DFT results

Task: estimate the AM05 result for Ag2SbOF5 (Imm2) (remark: without LO-TO splitting).
Answer: highest zone-center phonon frequency 685 cm⁻¹

Q: What does PBEsol give for YCuGeS3 (P2_1/m) (remark: without LO-TO splitting)?
A: The highest zone-center phonon frequency is 308 cm⁻¹.

Task: estimate the PBEsol result for sodium niobate (Pm-3m) (remark: without LO-TO splitting).
Answer: highest zone-center phonon frequency 536 cm⁻¹

Task: estimate the PBEsol result for La2Pd2Cu (C2/m) (remark: without LO-TO splitting).
Answer: highest zone-center phonon frequency 196 cm⁻¹

Q: What does PET-OMat-S (machine-learned potential) give for ScPd5In2 (I4/mmm) (remark: without LO-TO splitting)?
A: The highest zone-center phonon frequency is 206 cm⁻¹.

Task: estimate the PET-OMat-S (machine-learned potential) result for Ge (C2/m) (remark: without LO-TO splitting).
Answer: highest zone-center phonon frequency 290 cm⁻¹
When Ge (diamond cubic, Fd-3m) is measured, the highest zone-centre phonon is 300.5 cm⁻¹ (300 K, micro-Raman spectroscopy).

Task: estimate the PET-OMAD-S (machine-learned potential) result for Ta5C3P2 (R-3m) (remark: without LO-TO splitting).
Answer: highest zone-center phonon frequency 646 cm⁻¹

Q: What does PET-OMat-S (machine-learned potential) give for ZrPtSi3 (P2/m) (remark: without LO-TO splitting)?
A: The highest zone-center phonon frequency is 470 cm⁻¹.

Q: What does SevenNet-0 (machine-learned potential) give for CaSn2S3 (P-3m1) (remark: without LO-TO splitting)?
A: The highest zone-center phonon frequency is 265 cm⁻¹.

Q: What does SevenNet-l3i5 (machine-learned potential) give for CrSn12 (Im-3) (remark: without LO-TO splitting)?
A: The highest zone-center phonon frequency is 140 cm⁻¹.

Q: What does PET-OMat-S (machine-learned potential) give for Co6Cu3AlIn2 (C2/m) (remark: without LO-TO splitting)?
A: The highest zone-center phonon frequency is 340 cm⁻¹.

Task: estimate the SevenNet-0 (machine-learned potential) result for Zr3TaCr8 (R3m) (remark: without LO-TO splitting).
Answer: highest zone-center phonon frequency 309 cm⁻¹

Task: estimate the PET-MAD-S 1.6 (machine-learned potential) result for B5P3As2 (C2) (remark: without LO-TO splitting).
Answer: highest zone-center phonon frequency 772 cm⁻¹

Q: What does PET-MAD-S 1.6 (machine-learned potential) give for InGa4AlN6 (Pmm2) (remark: without LO-TO splitting)?
A: The highest zone-center phonon frequency is 757 cm⁻¹.

Q: What does rVV10 give for C6N6O3 (P2_1/c) (remark: without LO-TO splitting)?
A: The highest zone-center phonon frequency is 2252 cm⁻¹.

Q: What does PBEsol give for AgCuIn2S4 (I-42m) (remark: without LO-TO splitting)?
A: The highest zone-center phonon frequency is 321 cm⁻¹.

Task: estimate the PBEsol result for Rb5RhSO2 (P4/mmm) (remark: without LO-TO splitting).
Answer: highest zone-center phonon frequency 692 cm⁻¹

Q: What does r2SCAN+D3(BJ) give for C20H16Cl4Cu4P4 (P-1) (remark: without LO-TO splitting)?
A: The highest zone-center phonon frequency is 3187 cm⁻¹.

Q: What does SevenNet-l3i5+D3(BJ) (machine-learned potential) give for ScInAl2O6 (P-3m1) (remark: without LO-TO splitting)?
A: The highest zone-center phonon frequency is 757 cm⁻¹.

Task: estimate the PBEsol result for Nb5RuGe2 (P-4m2) (remark: without LO-TO splitting).
Answer: highest zone-center phonon frequency 304 cm⁻¹

Q: What does MACE-MPA-0 (machine-learned potential) give for ordered W0.5Mo0.5Co3 (P-6m2) (remark: without LO-TO splitting)?
A: The highest zone-center phonon frequency is 251 cm⁻¹.

Task: estimate the PET-OMAD-S (machine-learned potential) result for ordered Mg0.25Cd0.75S0.5Se0.5 (Fmm2) (remark: without LO-TO splitting).
Answer: highest zone-center phonon frequency 326 cm⁻¹

Task: estimate the PBEsol result for KCuH3 (P6_3/mmc) (remark: without LO-TO splitting).
Answer: highest zone-center phonon frequency 1379 cm⁻¹

Task: estimate the PBEsol result for TiCo6Si5 (Cmmm) (remark: without LO-TO splitting).
Answer: highest zone-center phonon frequency 423 cm⁻¹